DFT results

Calculations on neutral antisite S on the Se sublattice (S_Se) in monoclinic Tl3AsSe2S (No. 8) (supercell size: 28 atoms) with DFT (PBE) yield a mean outward shift of the defect site's first shell of neighbours of -0.088 Å and a largest shift of a host atom of 0.088 Å.
Calculations on substitutional Si on the Ga site (Si_Ga) in hexagonal GaTi2As3 (No. 187) (1 of 4 replaced) with DFT (PBE) yield a density of states within about 0.4 eV of the Fermi level of 0.490 states/eV per atom.
With DFT (PBE), we obtain for the (110) surface plane of cubic In2Au (No. 225) (film 6.9 angstroms in thickness) a computed band gap of 0.0 eV. Experimentally, bulk In2Au (Fm-3m) has a band gap of 0 eV (a metal, no gap).
With MACE-MPA-0 (machine-learned potential), we obtain for a neutral S vacancy defect (Vac_S) in a sheet of B2S2Te (pure-element reservoirs, 35-atom supercell) a formation energy of 2.9 eV.
Calculations on cubic Zr3HfC4 (No. 221) with DFT (PBEsol) yield a volume of 13 Å³ per atom.
With PBE0@PBE, we obtain for the (100) surface of In2SeS (Pmn21) (4.1 Å film) an electron affinity of 4.0 eV.
Calculations on monoclinic Y2O3 (No. 12) with HSE06 hybrid DFT yield a computed band gap of 5.7 eV. Experimentally, Y2O3 (Ia-3) has a band gap of 5.6 eV (approximate value).
With PET-OMat-S (machine-learned potential), we obtain for a neutral Pd vacancy defect (Vac_Pd) (next to 3 Al and 6 Y) in trigonal AlPdY (No. 157) (pure-element reservoirs, 27-atom supercell) a formation energy of 2.2 eV.
With r2SCAN+D3(BJ), we obtain for substitutional S on the Br site (S_Br) in orthorhombic InOBr (No. 59) (12.5% S substitution) a lattice constant a of 3.637 Å, a lattice constant b of 4.060 Å, a lattice constant c of 8.620 Å, a mean distance from the doped site to its 2 nearest neighbours of 2.576 Å and a change in volume per atom of -0.783 %.
Calculations on monoclinic Bi4P4Te3S3 (No. 10) with DFT (PBE) yield a density of states within about 0.4 eV of the Fermi level of 0.401 states/eV per atom.
With HSE06@PBE, we obtain for the (10-11) surface plane of rhombohedral Rb2O (No. 166) (film 10.9 angstroms in thickness) an ionization potential of 2.9 eV.
With DFT (PBEsol), we obtain for the (001) surface plane of monoclinic MoFeSi2 (No. 4) (film 4.7 angstroms in thickness) a mean distance to the nearest neighbour of 2.382 Å, a distance between the film's outermost nuclei of 3.276 Å and a shortest distance between two atoms of 2.337 Å.
With HSE06@PBE, we obtain for the (101) surface of tetragonal TlInSe2 (I4/mcm) (5.2 Å film) a computed band gap of 2.1 eV. Experiment gives bulk TlInSe2 (I4/mcm) a band gap of 1.1 eV.
With revTPSS, we obtain for the (10-10) surface plane of hexagonal SnKAs (No. 186) (film 14.2 angstroms in thickness) (remark: doubtful: the cells may differ in a second way, such as a distortion that only some of them made, so their differences needn't come from the stated change) a work function of 3.3 eV.
With r2SCAN meta-GGA, we obtain for substitutional Zn on the Co site (Zn_Co) in trigonal NiCoFe (No. 156) (25% Zn substitution) a density of states within about 0.4 eV of the Fermi level of 0.782 states/eV per atom, a spin polarisation near the Fermi level of -62.54 %, a net spin moment of the cell of 18.9 μB and a largest spin moment on one atom of 2.790 μB.
With DFT (PBEsol), we obtain for orthorhombic Na3PN2O6 (No. 44) a formation energy of -1.2 eV per atom.
With DFT (PBEsol), we obtain for the (001) surface of β-FeB (Pnma) (4.0 Å film) a density of states within about 0.2 eV of the Fermi level of 0.401 states/eV per atom, a spin polarisation near the Fermi level of -33.80 % and a largest spin moment on one atom of 2.297 μB.
Calculations on a sheet of ZrSnSe4 (P2/m) (2 layers) with DFT (PBE) yield a work function of 5.8 eV.
With SevenNet-l3i5 (machine-learned potential), we obtain for a neutral Al-on-Ga antisite in GaAlN2 (P3m1) (under +0.5% of biaxial strain in the (0001) plane, 36-atom cell, from the pure elements) a formation energy of -1.9 eV.
With DFT (PBE), we obtain for a neutral C vacancy defect (Vac_C) (next to 1 Ge and 3 Pb) in trigonal Pb3SiGe2C6 (No. 157) (supercell size: 36 atoms) a computed gap between filled and empty levels of 0.028 eV.
With DFT (PBEsol), we obtain for orthorhombic Al13Ga2SiAs16 (No. 42) a lattice constant a of 16.05 Å, a lattice constant b of 16.07 Å and a lattice constant c of 11.26 Å.
With r2SCAN meta-GGA, we obtain for a neutral P vacancy defect (Vac_P) (next to 2 P) in monoclinic HgP4 (No. 14) (supercell size: 40 atoms) a mean outward shift of the defect site's first shell of neighbours of -0.203 Å and a largest shift of a host atom of 0.753 Å.
With DFT (PBE), we obtain for monoclinic GaInP2 (No. 8) an energy of mixing from GaP and InP in the P63mc structure of 11.35 meV/atom.
With DFT (PBE), we obtain for the (100) surface plane of tetragonal In3P2As (No. 119) (film 6.4 angstroms in thickness) an ionization potential of 5.1 eV.